First-principles data

Compound & Space group & System & Theory & Remark & Result & experimental value \\
\hline
SrMgSn2Se4 & #74 & Imma atomic arrangement with 62% mixed pairs & PET-OMAD-S (machine-learned potential) & - & bulk modulus 53 GPa & - \\
Ag2TiF6 & #162 & - & DFT (PBEsol) & - & formation energy -2.3 eV per atom & - \\
ThBi & #166 & ε_[0001] = +2%, uniaxial & HSEsol & - & density of states within about 0.2 eV of the Fermi level 0.739 states/eV per atom; mean Fermi velocity 7.589 10⁵ m/s & - \\
MgYNO & Pca21 & - & SevenNet-0 (machine-learned potential) & - & volume 13 Å³ per atom & - \\
Cu2ZnGeSe4 & C2 & - & DFT (PBEsol) & - & volume 22 Å³ per atom & Cu2ZnGeSe4 (I-42m): volume 21.73 Å³/atom (diffraction) \\
BaYFe2O5 & #123 & - & DFT (PBEsol) & - & volume 12 Å³ per atom & volume 12.94 Å³/atom (diffraction) \\
AuCu2Ag & P4/mmm & - & DFT-LDA & - & elastic Debye temperature 259.2 K & - \\
C10H6Ga2F4N4 & C2/m & - & rVV10 & - & lowest optical phonon at the zone centre (negative if imaginary) 50.59 cm⁻¹ & - \\
AuCuZn4 & #12 & - & PET-OMAD-S (machine-learned potential) & - & volume 14 Å³ per atom & - \\
Pb3ZnSe3Te & #25 & - & MACE-MPA-0 (machine-learned potential) & without LO-TO splitting & highest zone-center phonon frequency 159 cm⁻¹ & - \\
Zn8SSe2Te5 & Pmm2 & - & AM05 & doubtful: it includes the strain energy of another functional's geometry & formation energy -0.4 eV per atom & - \\
VSn4 & #121 & - & r2SCAN meta-GGA & doubtful & volume 26 Å³ per atom & - \\